Ga2 Rh1 Si2 (C2/m, #12) | r²SCAN | γ$_{min}$ for Γ-point modes with ω > 50 cm⁻¹: 1.02 | mode Grüneisen parameter of the highest-frequency zone-center phonon: 1.96 | frequency shift per unit pressure of the highest Gamma-point phonon: 6.02 cm⁻¹ per GPa | maximum phonon frequency ω$_{max}$ at the Gamma point (no NAC): 377 cm-1 | pressure coefficient of the highest-frequency Raman mode: 6.02 cm⁻¹ per GPa | bulk modulus from hydrostatic compression: 123 GPa
Ga1 S3 Sc1 (Cmc2$_{1}$, #36), temperature: 900, carriers: electrons, doping: 19 | r²SCAN | ratio of the maximum n-type power factor along the best axis to the worst-axis power factor at the same carrier concentration (AMSET, 900 K): 70.9 | peak n-type ZT at 900 K with an assumed lattice thermal conductivity: 0.55 | electron deformation potential: 0.8 eV | high-frequency dielectric constant ε$_{∞}$ used in the AMSET calculation: 6.0
Y6TeO12 (R-3), (0001) surface | r²SCAN | VBM depth below vacuum: 6.3 eV
cubic perovskite SrGeO$_{3}$ | TASK | calculated offset of the lowest direct gap above the band gap from the TASK meta-GGA: 0.80 eV
GaAlAsP (I212121) | r2SCAN with the gap of HSE06, with independent particles | maximum refractive index over all polarization directions at a wavelength of 1550 nm: 2.98
O1 Sb3 Zr5 (P6$_{3}$/mcm, #193), compare: mixture | BEEF-vdW | formation energy calculated with the BEEF-vdW functional: -1.063 eV atom⁻¹ | formation energy uncertainty from the BEEF-vdW ensemble: 0.144 eV atom⁻¹ | uncertainty in the energy above the competing-phase mixture: 19 meV per atom | fraction of ensemble samples in which its formation from the competing phases is energetically favourable: 0.00 %
K2 Mg3 P4 Si1 (C222, #21) | phonons at Γ and the response to a field (r2SCAN) | static dielectric constant used in AMSET: 12.4 | effective polar optical phonon energy ħω_po: 23 meV
Cd4ZnO5 (Cmc21), (110) surface | r²SCAN | γ$_{surf}$: 1.0 J/m²
In4 P6 S18 (P2$_{1}$/c, #14) | perturbation theory (r2SCAN) | high-frequency dielectric constant ε$_{∞}$ used in the AMSET calculation: 5.8
Ge1 Sc3 Te2 (Fddd, #70), (103) facet | r²SCAN | electron work function: 3.6 eV
In3 Se2 Te2 (C2/m, #12), (001) facet | r2SCAN+rVV10 | electron work function: 4.7 eV
Mg1 O4 Ru1 (P2/c, #13), bands: r2scan, kelvin: 600 | r2SCAN+DMFT on the frontier bands at 600 K | instantaneous local moment √⟨m_z²⟩ from DMFT for the frontier bands: 1.97 μ_B
Ir1 Na1 O3 (Cmcm, #63), (010) facet | r²SCAN | γ$_{surf}$: 0.7 J/m²
S2 Te2 Y3 (C2/m, #12), (31$\bar{1}$) facet | r2SCAN+rVV10 | γ$_{surf}$: 0.6 J/m²
stannite Cu$_{2}$ZnGeTe$_{4}$, spin polarisation off | r2SCAN+rVV10 | volume: 27 Å^3/atom
Ba2 F2 Se3 Sn1 (Pnma, #62) | HSE | calculated min. direct gap: 2.77 eV
Hg2 In4 Rb1 (I4/mmm, #139), (411) facet | r2SCAN+rVV10 | γ$_{surf}$: 0.4 J/m²
N5 Y4 Zr1 (I4/m, #87), (001) facet | r²SCAN | γ$_{surf}$: 1.2 J/m²
L12 Fe$_{3}$Ga | G₀W₀@PBEsol | PBEsol+G0W0 quasiparticle lifetime of electrons 2 eV above the Fermi level: 3.3 fs | electron inelastic mean free path at 2 eV (G0W0 on top of PBEsol): 1.3 nm | electron inelastic mean free path at 5 eV (G0W0 on top of PBEsol): 1.0 nm | hole lifetime at 2 eV (G0W0 on PBEsol): 3.3 fs | inelastic mean free path λ$_{h}$ for holes at 2 eV from one-shot GW with a PBEsol starting point: 0.5 nm | λ$_{maj}$/λ$_{min}$ for 2 eV electrons (G0W0/PBEsol): 24.4
Ca2 Mn1 S3 (Pnma, #62) | r2SCAN+rVV10 | calculated density: 3.00 g/cm³ | decomposition energy (negative if stable): 84 meV per atom | cohesive energy E$_{c}$: 4.79 eV atom⁻¹
NiAs-type ScTe | r2SCAN, for the best-conducting or the mean polarisation (remark: above a zero of ε1 at 2.05 eV that is too damped to count) | lowest plasmon energy (best-conducting or mean polarization): 16.92 eV
Al3 Ga1 N4 (Pm, #6) | HSE | calculated min. direct gap: 4.93 eV | calculated band gap including spin-orbit coupling: 4.92 eV; vs experiment: Al0.75Ga0.25N (alloy, wurtzite, P63mc): band gap 5.25 eV (film, 300 K, deep-UV photoluminescence)
Cu2 Ge1 S3 Te1 Zn1 (Cm, #8), (010) facet | r2SCAN+rVV10 | γ$_{surf}$: 0.7 J/m²
Sc5 Si1 Te4 (I4/m, #87) | r2SCAN+rVV10, with independent particles | 193 nm k value of the film: 1.83 | 193 nm refractive index (RI) of the film: 1.85